According to DFT-PBE, orthorhombic K₂Mo₂RuAs₃ (Amm2) has a volume of 24.9 Å³ per atom. According to DFT-r2SCAN, cubic EuCd (Pm3̄m) has a volume of 29.8 Å³ per atom. According to r2SCAN+D4, monoclinic platinum disulphide (P2₁/c) has a volume of 19.7 Å³ per atom. In the lab, PtS2 (P-3m1) shows a volume of 18.26 Å³/atom (diffraction). According to DFT-PBE, TiV12 (I4/m) has a volume of 13.7 Å³ per atom. According to DFT-PBE, orthorhombic TiCoB (Pnma) has a volume of 10.4 Å³ per atom. At the DFT-r2SCAN level, MnIrSn (F-43m) shows a volume of 19.2 Å³ per atom. As measured, MnIrSn (F-43m) has a volume of 19.69 Å³/atom (diffraction). According to DFT-r2SCAN, triclinic SrAcVTcO₆ (P1̄) has a volume of 12.4 Å³ per atom. At the r2SCAN+U+rVV10 level, CrV2I6 (C2/m) shows a volume of 32.9 Å³ per atom. At the DFT-PBE level, rhombohedral magnesium orthotellurate (R3) shows a volume of 11.0 Å³ per atom. At the DFT-r2SCAN level, orthorhombic Ce₂Mg₁₅Ni₂ (Cmmm) shows a volume of 22.5 Å³ per atom. According to DFT-PBEsol, tetragonal TiFeAs (P4/nmm) has a volume of 13.4 Å³ per atom. According to DFT-r2SCAN, hexagonal K₃Ta₃O₆(BO₃)₂ (P6̄2m) has a volume of 13.1 Å³ per atom. As measured, it has a volume of 13.02 Å³/atom (diffraction). At the DFT-r2SCAN level, tetragonal LiNdMnGe₂ (I4̄m2) shows a volume of 19.1 Å³ per atom. At the DFT-r2SCAN level, monoclinic NaCoSi₂O₆ (C2/c) shows a volume of 9.9 Å³ per atom. At the r2SCAN+U level, triclinic Li₃MnFe₄O₈ (P1) shows a volume of 11.5 Å³ per atom. At the r2SCAN+rVV10 level, rhombohedral Ga₂ZrI₆ (R3̄) shows a volume of 37.9 Å³ per atom.